Task: estimate the DFT-PBEsol result for InS (Fm-3m) (pressurized to 1.5 GPa).
Answer: volume 21.2 Å³ per atom
In experiments on InS (Pnnm) at ambient pressure, the volume is 23.29 Å³/atom (diffraction).

Q: What does DFT-HSE06 give for Mg2BeCd3Se6 (P3m1)?
A: The calculated lowest direct band-gap energy E_dir is 2.007 eV and the reciprocal of the direction-averaged inverse hole effective mass is 0.430 m_0.

Q: What does DFT-r2SCAN give for IrBaK2O5 (Immm) (pressurized to 6 GPa)?
A: The volume is 14.9 Å³ per atom.

Q: What does MGGAC give for In5Cu3Ag2 (P3m1) (remark: doubtful)?
A: The near-Fermi-level density of states (DOS, window half-width ≈ 0.2 eV) is 0.329 states/eV per atom.

Task: estimate the DFT-r2SCAN result for L21 AlCu2Ti ((111) biaxial strain, ε = -2.4%).
Answer: volume 12.9 Å³ per atom
Experimentally, unstrained AlCu2Ti (Fm-3m) has a volume of 13.66 Å³/atom (diffraction).

Q: What does SevenNet-0 (machine-learned potential) give for ZnAlMn2 (P4/mmm)?
A: The minimum optical phonon frequency ω_min at the Γ point (imaginary modes negative) is 113.0 cm⁻¹.

Task: estimate the DFT-PBEsol result for Zr3SrBa2O9 (Cmm2).
Answer: volume 14.5 Å³ per atom

Q: What does WC give for Mg3ZnS4 (P-43m)?
A: The νH is 0.257, the isotropic aggregate VP is 4.607 km/s, the transverse wave speed cT in a polycrystalline solid is 2.634 km/s and the θD from elastic constants is 296.8 K.

Q: What does DFT-PBEsol give for CaBa2As2 (Ibam)?
A: The calculated band gap is 0.43 eV.

Q: What does HSE06+D3 give for C5H13Cl3N2Zn (P21) (pressurized to 4 GPa)?
A: The maximum distance from N to its first-shell neighbors is 1.034 Å and the volume change is -15.46 %.

Task: estimate the DFT (LDA) result for Ni3Cu3Ga2 (Pmmm) (remark: doubtful).
Answer: near-Fermi-level density of states (DOS, window half-width ≈ 0.2 eV) 0.367 states/eV per atom

Task: estimate the SevenNet-l3i5 (machine-learned potential) result for NbW2AlC2 (P63/mmc).
Answer: heat of formation -0.15 eV atom⁻¹

Task: estimate the SevenNet-0 (machine-learned potential) result for Sr4SSe3 (P4/mmm).
Answer: stiffness matrix element C44 18.08 GPa, νH 0.273, isotropic aggregate VP 4.173 km/s, transverse wave speed cT in a polycrystalline solid 2.333 km/s and θD from elastic constants 247.6 K

Task: estimate the PET-OMat-S (machine-learned potential) result for ZrNbGaC (P3m1) (P3m1 order with 33% unlike pairs).
Answer: transverse wave speed cT in a polycrystalline solid 3.593 km/s and θD from elastic constants 472.7 K

Task: estimate the DFT-HSE06 result for Mg3MoN4 (Pmn21) (+1.5% biaxial strain in the (010) plane, other dimensions held).
Answer: calculated band gap 4.25 eV

Q: What does DFT-HSE06 give for Ni5Lu (P6/mmm) (+3% strain applied along the [0001] axis) (remark: doubtful)?
A: The strain energy Es is 7.982 meV atom⁻¹ and the longitudinal stress in uniaxial tension (+) or compression (−) is 6.155 GPa.

Q: What does DFT-HSE06 give for NbRb3Se2Te2 (Fmm2)?
A: The calculated band gap is 2.17 eV.

Q: What does MACE-MPA-0 (machine-learned potential) give for SnGe2Te3 (P21/m) (remark: doubtful: it includes the strain energy of another functional's geometry)?
A: The heat of formation is -0.11 eV atom⁻¹.

Q: What does DFT-PBEsol give for Al3In2N4P (I-4m2)?
A: The calculated band gap is 0.00 eV.

Task: estimate the TM result for Al2CuO4 spinel.
Answer: magnetization M 0.14 μB/atom

Q: What does MS-PBEl give for FeMo4Hf5 (P4/mmm)?
A: The calculated band gap is 0.00 eV.

Q: What does HSEsol give for Ag3P11 (Cm) (pressurized to 1.5 GPa)?
A: The calculated lowest direct band-gap energy E_dir is 1.849 eV.

Q: What does rigid-ion Morse (force field) give for MgZn2O3 (I-4m2)?
A: The volume is 11.8 Å³ per atom.

Task: estimate the DD-PBE0 result for Ca2PN3 (Cmce).
Answer: calculated lowest direct band-gap energy E_dir 4.174 eV and median ħω of optical transitions 9.462 eV